First-principles data

[MACE-MPA-0 (machine-learned potential)] Ag2S3 (Fdd2): cell volume per atom = 24.9 A^3/atom
[MEAM (force field)] Co3Ni (P63/mmc): cell volume per atom = 11.0 A^3/atom
[DFT-LDA] delafossite CuInO2 (R-3m), -0.5% uniaxial strain along [1-100]: cell volume per atom = 13.4 A^3/atom; vs observed: unstrained CuInO2 (R-3m): volume = 13.60 Å³/atom (diffraction)
[EAM (force field)] TiCo5 (Cm), biaxial ε∥ = +0.75%, (010) plane: cell volume per atom = 12.2 A^3/atom
[PET-OMat-S (machine-learned potential)] ordered InSb0.6As0.4 (C2): cell volume per atom = 33.6 A^3/atom
[HSE06 hybrid DFT] NaCuCdS2 (P3m1), at 6 GPa: cell volume per atom = 18.3 A^3/atom
[r2SCAN+D3(BJ)-ATM] ZrSnSSe3 (Cm), +1.6% biaxial strain in the (100) plane: cell volume per atom = 26.1 A^3/atom
[OFR2] BaCaCo2Si2 (P4mm): cell volume per atom = 21.9 A^3/atom